DFT results

* Sc2AgRh (P4/mmm): DFT-LDA mean atomic volume 17.0 A^3/atom
* Ca2ZnN2 (I4/mmm, No. 139): PET-OMAD-S (machine-learned potential) mean atomic volume 15.6 A^3/atom; vs measured: volume = 16.26 Å³/atom (diffraction)
* GaN, -2% uniaxial deformation along [0001]: PBE+rVV10L mean atomic volume 11.5 A^3/atom; vs measured: unstrained GaN (P63mc): volume = 11.52 Å³/atom (diffraction)
* ZnO, under biaxial strain of -1% in the (0001) plane: Tersoff (force field) mean atomic volume 11.7 A^3/atom; vs measured: unstrained ZnO (P63mc): volume = 11.90 Å³/atom (293 K, diffraction)
* tetragonal PdO: GGA-PBE mean atomic volume 12.9 A^3/atom; vs measured: volume = 12.23 Å³/atom (diffraction)
* NaIn (Fd-3m), +1.2% biaxial strain in the (001) plane: GGA-PBE mean atomic volume 25.9 A^3/atom; vs measured: unstrained NaIn (Fd-3m): volume = 24.63 Å³/atom (diffraction)
* Mg3STe2 (I-4m2, No. 119): PET-MAD-S 1.6+D3(BJ) (machine-learned potential) mean atomic volume 29.1 A^3/atom
* TaV (Pm-3m, No. 221): r²SCAN mean atomic volume 15.9 A^3/atom